Calculated properties

1. Al2 S4 Zn1 (Fd3̄m, No. 227), +1.6% uniaxial strain along [110]: HSE06@PBE theoretical band gap 3.24 eV [experimental value: unstrained Al2 S4 Zn1 (spinel, Fd-3m): band gap 3.42 eV]
2. Ba2IrO4 (I4/mmm), -1.5% uniaxial strain along [100]: DFT (LDA) theoretical band gap 0.00 eV [experimental value: Ba2IrO4 (I4/mmm): band gap 0.11 eV (film, 295 K, optical absorption edge)]
3. SrTaNO2 (Pmc21): HSE06+D3(BJ) theoretical band gap 2.21 eV [experimental value: SrTaNO2 (tetragonal perovskite, I4/mcm): band gap 2.1 eV (powder, diffuse reflectance)]
4. W4S5Se3 (Cm), +1% biaxial strain in the (100) plane: PBE+D3(BJ) theoretical band gap 0.81 eV
5. Lu1 O7 Sc1 Si2 (C2, No. 5), -3% biaxial strain in the (001) plane: DFT (PBEsol) theoretical band gap 4.85 eV
6. RuCo (R-3m), +3.6% shear strain between [11-20] and [1-100]: WC (remark: not the ground state) theoretical band gap 0.00 eV
7. Al2 B2 Cr1 (Imm2, No. 44): hybrid DFT (HSE06) (remark: doubtful: the step to a band edge, which was taken from another method's bands, may not hold here) theoretical band gap 0.00 eV
8. B4 N3 P1 (Imm2, No. 44): GFN1-xTB (tight binding) theoretical band gap 0.00 eV
9. CsCl-type AgZn, +2.25% uniaxial strain along [110], other dimensions held: DFT (PBE) theoretical band gap 0.00 eV [experimental value: unstrained AgZn (phase not stated): band gap 0 eV (metallic, no gap)]
10. Cl1 Cu1 I1 Na1 (R3m, No. 160), at 2 GPa: DFT (PBE) theoretical band gap 1.64 eV
11. ordered Sb₂Se₁.₅Te₁.₅, nanosheet: DFT (r2SCAN) theoretical band gap 0.77 eV
12. Cs2PtCl6 (Fm-3m), -0.75% uniaxial strain along [001]: AM05 theoretical band gap 1.96 eV [experimental value: unstrained Cs2PtCl6 (Fm-3m): optical gap 2.16 eV (powder)]
13. cubic SrHfO₃: DFT (PBE) theoretical band gap 3.89 eV [experimental value: band gap 6.1 eV (cubic perovskite)]
14. Ga3 In1 S2 Se2 (P3m1, No. 156), at 4.5 GPa: HSE06@PBE theoretical band gap 1.60 eV
15. TaRu2 (Fd-3m), on the lattice of TaFe2: DFT (PBE) theoretical band gap 0.00 eV
16. Ge1 N2 Zn1 (R3m, No. 160), +1% uniaxial strain along [0001]: DFT (PBEsol) theoretical band gap 0.00 eV [experimental value: unstrained Ge1 N2 Zn1 (Pna21): band gap 3.3 eV (approximate value)]
17. cubic perovskite KMnF3 (Pm-3m), spins alternating (001) planes: DFT (PBE) theoretical band gap 1.61 eV
18. Ga1 Sb1 Te3 (Cc, No. 9): PBE0 theoretical band gap 1.76 eV
19. Ag2 Ni3 P1 (R3̄m, No. 166): PW91 theoretical band gap 0.00 eV
20. As2 Ca1 Ga1 Li1 (P3m1, No. 156): DFT (r2SCAN) theoretical band gap 0.00 eV
21. rutile GeO₂, -3% biaxial strain in the (001) plane: HSE06@PBE theoretical band gap 3.29 eV [experimental value: unstrained GeO2 (rutile, P42/mnm): band gap 4.6 eV (single crystal, spectroscopic ellipsometry)]
22. Ga1 Si1 Zn2 (Fm3̄m, No. 225): DFT (LDA) theoretical band gap 0.00 eV
23. ordered Si₀.₅Sn₀.₅ (R3m, No. 160): DFT (PBEsol) theoretical band gap 0.29 eV
24. rock-salt CdS (Fm-3m), started as rocksalt: GW (G0W0@PBE) theoretical band gap 0.91 eV [experimental value: CdS (phase not stated): band gap 2.42 eV (direct, bulk)]